Task: estimate the MACE-MPA-0 (machine-learned potential) result for kappa-Co3AlC (space group Pm-3m, no. 221).
Answer: volume per atom 10.3 Å^3/atom

Q: What does PBEsol+DMFT give for rhombohedral Ta2V3Fe (space group R-3m, no. 166)?
A: The computed bandgap is 0.00 eV.

Q: What does r²SCAN-L give for rhombohedral Cd3HgSb4As4 (space group R3m, no. 160) (+3% biaxial strain in the (0001) plane) (remark: doubtful)?
A: The E(ε) − E(0) is 8.073 meV atom⁻¹.

Task: estimate the r²SCAN+rVV10 result for trigonal ZrNbMo4 (space group P-3m1, no. 164).
Answer: density of states within about 0.2 eV of the Fermi energy 0.647 states/eV per atom

Task: estimate the DFT (PBEsol) result for hexagonal RbKNaSb (space group P63mc, no. 186) (remark: without LO-TO splitting).
Answer: maximum zone-center phonon frequency (no LO-TO splitting) 149 cm^-1

Q: What does DFT (PBEsol) give for cubic MgHfPd2 (space group Fm-3m, no. 225)?
A: The incompressibility is 144 GPa.

Task: estimate the DFT (LDA) result for TiO2(B).
Answer: volume per atom 11.6 Å^3/atom
As measured, TiO2 (P42/mnm) has a volume of 10.39 Å³/atom (300 K, diffraction).

Q: What does DFT (PBEsol) give for LaTiZnGe2 (space group I-4m2) (remark: without LO-TO splitting)?
A: The maximum zone-center phonon frequency (no LO-TO splitting) is 280 cm^-1.

Task: estimate the TM result for Zr2RuIn (space group P4/mmm) (at 16 GPa).
Answer: density of states within about 0.2 eV of the Fermi energy 0.751 states/eV per atom and average band velocity magnitude at EF 2.935 10⁵ m/s

Q: What does DFT (LDA) give for hexagonal Ni2Ir (space group P-6m2, no. 187)?
A: The density of states within about 0.2 eV of the Fermi energy is 1.932 states/eV per atom, the spin polarisation in the vicinity of the Fermi level is -16.35 % and the highest spin magnetic moment among all atomic sites is 0.583 μB.

Q: What does DFT (PBEsol) give for orthorhombic HfPb2GeO8 (space group Immm, no. 71) (remark: without LO-TO splitting)?
A: The maximum zone-center phonon frequency (no LO-TO splitting) is 739 cm^-1.

Q: What does optB88-vdW give for rhombohedral PtCoO2 (space group R-3m, no. 166) (+3% shear strain between [1-100] and [11-20])?
A: The density of states within about 0.2 eV of the Fermi energy is 0.220 states/eV per atom, the average band velocity magnitude at EF is 5.125 10⁵ m/s, the E(ε) − E(0) is 2.763 meV atom⁻¹ and the τ is 2.889 GPa.

Q: What does DFT (PBEsol) give for CdIn2S4 (space group I-4) (on the lattice of CdGa2S4) (remark: doubtful)?
A: The CBM effective mass is 0.16 mₑ.
In the lab, unstrained CdIn2S4 (Fd-3m) shows an electron mass of 0.19 m_e (single crystal, density-of-states mass from Seebeck and Hall measurements).

Task: estimate the GW (G₀W₀@r²SCAN) result for Cs3Bi2Br9 (space group P-3m1) (+1.5% biaxial strain in the (0001) plane).
Answer: computed smallest direct gap 4.218 eV
As measured, Cs3Bi2Br9 (P-3m1) has a band gap of 2.54 eV (undoped).

Q: What does PBEsol+DMFT give for orthorhombic Ca2PdNiZn (space group Imm2, no. 44) (at 5 GPa)?
A: The computed bandgap is 0.00 eV.

Task: estimate the DFT (PBEsol) result for monoclinic CoSn (space group P21/m, no. 11) (remark: doubtful: it relaxed to a cell whose proportions differ from the given one's by over 8%).
Answer: formation energy from the elements -0.01 eV/atom
In experiments on CoSn (P6/mmm), the formation enthalpy is -7 kcal/mol, or -0.152 eV/atom (298 K).

Task: estimate the DFT (r2SCAN) result for orthorhombic MgZn2SeTe2 (space group Imm2, no. 44).
Answer: formation energy from the elements -0.83 eV/atom

Task: estimate the MS2 result for Co4PtAl5 (space group P4/mmm) (+3.38% shear strain between [110] and [001]).
Answer: density of states within about 0.2 eV of the Fermi energy 0.251 states/eV per atom

Q: What does hybrid DFT (HSE06) give for hexagonal MgCuGa (space group P-62m, no. 189) (remark: without LO-TO splitting)?
A: The maximum zone-center phonon frequency (no LO-TO splitting) is 227 cm^-1.

Task: estimate the HSE12s result for tetragonal WRu3Al2 (space group P4/mmm, no. 123).
Answer: computed bandgap 0.00 eV

Q: What does DFT (PBEsol) give for rhombohedral BaCa8As6 (space group R-3, no. 148)?
A: The incompressibility is 38 GPa.

Q: What does DFT (r2SCAN) give for orthorhombic TaRu3Al2 (space group Cmmm, no. 65)?
A: The crystal density is 10.55 g/cm3, the average distance from each atom to its closest neighbor is 2.615 Å, the a-axis length is 4.309 Å, the unit-cell parameter b is 12.77 Å, the lattice constant c is 3.079 Å and the avg. NN distance at the Ta site (8 neighbors) is 2.648 Å.

Q: What does DD-PBE0 give for monoclinic CsRbH2Te2 (space group Pm, no. 6) (on the lattice of CsRbH2Se2)?
A: The computed bandgap is 4.04 eV.

Q: What does OFR2 give for orthorhombic YAlC (space group Cmcm, no. 63)?
A: The volume per atom is 16.1 Å^3/atom.

Q: What does DFT (PBEsol) give for BeMg3Te4 (space group Cm) (-1.5% uniaxial strain along [010], other dimensions held)?
A: The E(ε) − E(0) is 1.325 meV atom⁻¹ and the longitudinal stress in uniaxial tension (+) or compression (−) is -0.949 GPa.

Q: What does PBEsol+DMFT give for tetragonal MoPt2 (space group I4/mmm, no. 139)?
A: The largest local d moment surviving at long times in the paramagnet is 0.339 μB, the largest instantaneous d-shell moment m_inst is 1.825 μB and the quasiparticle mass enhancement is 1.280.

Q: What does DFT (LDA) give for cubic Ba2HfTaO6 (space group Fm-3m, no. 225)?
A: The density of states within about 0.2 eV of the Fermi energy is 0.186 states/eV per atom.

Q: What does HSE06+D3 give for antimonselite (Sb2Se3)?
A: The lowest Γ-point phonon frequency excluding acoustic modes (imaginary reported as negative) is 15.08 cm^-1.

Task: estimate the DFT (r2SCAN) result for hexagonal Ca2Cu2PAs (space group P-6m2, no. 187) (+1.6% uniaxial strain along [1-100], other dimensions held).
Answer: lowest Γ-point phonon frequency excluding acoustic modes (imaginary reported as negative) 88.22 cm^-1

Q: What does hybrid DFT (HSE06) give for trigonal Ga2Al2N3As (space group P3m1, no. 156) (at 20 GPa)?
A: The volume per atom is 11.9 Å^3/atom.

Task: estimate the mBEEF result for hexagonal SrIn5 (space group P6/mmm, no. 191).
Answer: density of states within about 0.2 eV of the Fermi energy 0.462 states/eV per atom

Q: What does PET-OMat-S+D3(BJ) (machine-learned potential) give for triclinic GaPSSe3 (space group P1, no. 1)?
A: The formation energy from the elements is -0.32 eV/atom.